First-principles data

When AgPb₃Rb (I4mm, tetragonal) is calculated with linear response in PBEsol, the λ_e-ph is 0.62.
We ran r2SCAN, from the optical spectrum on Al₂Pd₂Sr (I4/mmm, tetragonal) and found that its intraband plasma frequency is 5.93 eV.
We ran DD-r2SCANH with spin-orbit coupling on nordenskiöldine (B₂CaO₆Sn) and found that its excess of the smallest direct bandgap over the fundamental bandgap at the DD-r2SCANH level is 0.37 eV.
When Na2PtH4 (I4/mmm) is calculated with r2SCAN+rVV10, the volume per atom is 12.6 A^3/atom. In the lab, Na2PtH4 (I4/mmm) shows a volume of 13.49 Å³/atom (diffraction).
When IrLi₂Pt (Pmm2, orthorhombic) is calculated with r2SCAN+rVV10, the total magnetic moment per atom is 0.00 μB per atom.
We ran GGA-PBEsol on F₆MgPd (R3̄, rhombohedral) and found that its density is 4.15 g cm⁻³. In the lab, F6MgPd (R-3) shows a density of 4.21 g/cm³ (LiSbF6 type, X-ray).
We ran GGA-PBEsol on LiSc(CN2)2 (C2/m) (remark: without LO-TO splitting) and found that its highest optical phonon frequency at Γ is 2074 cm^-1.
We ran r²SCAN on AsMnPd₂ (Fm3̄m, cubic) and found that its maximum local magnetic moment is 4.18 μB, its μ_0M_s is 0.84 T, its Fermi-level spin polarization magnitude is 5 % and its energetic preference for ferromagnetism over the lowest-lying alternative ordering is 41 meV per magnetic atom.
We ran r²SCAN on H₂LaPd₂ (P6/mmm, hexagonal) and found that its total magnetic moment per atom is 0.00 μB per atom.
We ran r2SCAN+rVV10 on CoKO₄Pb (P2/c, monoclinic) and found that its absolute Raman efficiency of the dominant line at wavenumbers greater than 50 cm⁻¹ is 6157.1 10⁻⁹ per cm and steradian, its total Raman efficiency S_tot for shifts above 50 cm⁻¹ without LO lines is 16391.5 10⁻⁹ per cm and steradian, its Raman peak area ratio A_strongest/A_total for non-LO modes above 50 cm⁻¹ is 38 % and its highest Γ-point phonon frequency without LO–TO splitting is 582 cm^-1.
When BeMgSi (P6₃/mmc, hexagonal) is calculated with GGA-PBEsol, the theoretical band gap is 0.00 eV.
We ran GW (G₀W₀@r2SCAN) on ThTiO4 (I41/a) (start: r²SCAN) and found that its theoretical band gap is 5.88 eV.